Simulation summary

compound, space group, case, theory, remark, result, expt.
tetragonal Sc4PSe3, I4/mmm, -, PBEsol, -, theoretical bandgap 0.00 eV, -
rhombohedral La2GeCl2, R-3m, "under biaxial strain of +2.4% in the (0001) plane, other dimensions fixed", MVS, -, theoretical minimum direct band gap 1.112 eV, -
monoclinic BaSb3, P2_1/c, -, HSE06, -, theoretical minimum direct band gap 1.133 eV, -
BaTiSe3, P3m1, -, PBEsol, doubtful, average electronic part of the relative permittivity 15.68; isotropically averaged refractive index n(λ → ∞) 3.960, "BaTiSe3 (P31c): refractive index 4.1 (along c, polarised FTIR with ellipsometry)"
monoclinic C10H6O6, C2/c, -, r²SCAN+D3(BJ), -, lattice constant a 12.92 Å; c-axis length 10.07 Å; crystallographic density D_x 1.711 g/cm³; average nearest-neighbor distance 1.172 Å; lattice parameter β (conventional cell) 96.78 deg; distance from H to its farthest first-shell neighbor 1.077 Å, "a = 13.226, b = 6.747, c = 10.358 Å (296 K, X-ray diffraction, on the paper's own axes)"
trigonal Li2MgNi3H9, P-3m1, -, HSE06, -, theoretical bandgap 0.00 eV, -
Lu2NbVO8, C2, -, HSE06, -, theoretical minimum direct band gap 4.196 eV; optical transition energy (median) 8.923 eV, -
tetragonal CeReIn5, P4/mmm, -, PBEsol, doubtful, electronic DOS in a window of about ±0.2 eV centered on the Fermi energy 1.198 states/eV per atom; DOS spin polarization near E_F 40.14 %; maximum local spin moment 0.539 Bohr magnetons, -
monoclinic La2NTeF, C2/m, -, PBEsol, -, formation energy from the elements -2.34 eV per atom, -
monoclinic CuBS2, P2_1, "+1.5% strain along [001], no Poisson relaxation", mBJ, doubtful, hole eff. mass (directional harmonic avg.) 1.577 m_0, -
tetragonal MnAu3, I4/mmm, -, vdW-DF-C09, not the ground state, electronic DOS in a window of about ±0.2 eV centered on the Fermi energy 0.481 states/eV per atom; DOS spin polarization near E_F -41.63 %; maximum local spin moment 4.024 Bohr magnetons, -
hexagonal RuSn8, P-62m, -, PBEsol, -, volume 24.8 Å³/atom, -
orthorhombic ordered Mg0.25Cd0.25Zn0.25Hg0.25Te, Pmm2, -, PBEsol, -, volume 32.3 Å³/atom, -
trigonal ordered MoReS1.5Te2.5, P3m1, -, HSE06, -, electronic DOS in a window of about ±0.4 eV centered on the Fermi energy 0.223 states/eV per atom; DOS spin polarization near E_F 47.50 %; maximum local spin moment 0.847 Bohr magnetons, -
triclinic In5AlAs2P4, P1, -, PBEsol, -, electron effective mass m* 0.06 m_0, -
monoclinic Gd2HgPtAl8Ge4, C2/m, -, HSE06, -, electronic DOS in a window of about ±0.4 eV centered on the Fermi energy 0.178 states/eV per atom; DOS spin polarization near E_F 10.28 %; maximum local spin moment 7.122 Bohr magnetons, -
orthorhombic Ti5C2N3, Immm, ε_biax = +1.5% in the (001) plane, HSE06, -, electronic DOS in a window of about ±0.2 eV centered on the Fermi energy 0.277 states/eV per atom; strain energy 8.595 meV/atom; average in-plane stress (tensile positive) 9.416 GPa, -
monoclinic Mn3Fe3Pd2Ni4, P2/m, -, OFR2, -, magnetic moment per atom 1.88 μB per atom, -
tetragonal Be2CdTe3, I4/mmm, -, MS-PBEl, doubtful: it includes the strain energy of another functional's geometry, formation energy from the elements 0.07 eV per atom, -
tetragonal Ti4Mn3Rh, P4/mmm, -, MACE-MPA-0 (machine-learned potential), -, G_H 73.12 GPa; E_VRH 192.1 GPa; single-crystal elastic constant C11 313.8 GPa; single-crystal elastic constant C12 92.14 GPa; single-crystal elastic constant C13 107.3 GPa; single-crystal elastic constant C33 305.4 GPa, -
Li2MnGeSe4, I-42m, spins up-up-down, HSE06, -, maximum local spin moment 4.410 Bohr magnetons; energy difference ΔE with respect to the FM-initialised solution -4.396 meV per Mn atom, -
In2AlGaP2As2, Ima2, -, PBEsol, -, theoretical bandgap 0.57 eV, -
monoclinic SrCaZr3O8, Cm, -, HSE06, -, crystallographic density D_x 4.571 g/cm³; average nearest-neighbor distance 2.120 Å; lattice constant a 11.55 Å; b 6.535 Å; c-axis length 5.451 Å; lattice parameter β (conventional cell) 110.8 deg, -
rhombohedral Sr2IrPt, R3m, -, LDA, -, theoretical bandgap 0.00 eV, -
hexagonal Cr2CN, P-6m2, -, r²SCAN, -, lattice constant a 2.702 Å; c-axis length 5.170 Å; crystallographic density D_x 6.602 g/cm³; average nearest-neighbor distance 2.024 Å, -
tetragonal Cs2AgSiBr5Cl, I4mm, -, PET-OMAD-S (machine-learned potential), -, volume 29.5 Å³/atom, -
NiAu6, R-3m, -, r²SCAN, doubtful, volume 16.7 Å³/atom, -
monoclinic Li2SiSe3, Cc, -, HSE06, doubtful, hole eff. mass (directional harmonic avg.) 0.669 m_0, -
cubic HfMnRhNi, F-43m, -, PET-OMat-S (machine-learned potential), doubtful: the cell is unstable against strain in DFT, single-crystal elastic constant C11 130.3 GPa; single-crystal elastic constant C12 154.1 GPa; single-crystal elastic constant C44 73.52 GPa, -
InAu2Sb, P4/mmm, +1% uniaxial strain along [100], LDA, -, electronic DOS in a window of about ±0.2 eV centered on the Fermi energy 0.406 states/eV per atom; Fermi-surface average of v_F 10.49 10⁵ m/s, -
orthorhombic ordered ScAs0.5Sb0.5, Imma, -, SevenNet-l3i5 (machine-learned potential), -, bulk modulus K 71 GPa, -
MgCuInTe3, Cm, -, PBEsol, -, bulk modulus K 45 GPa, -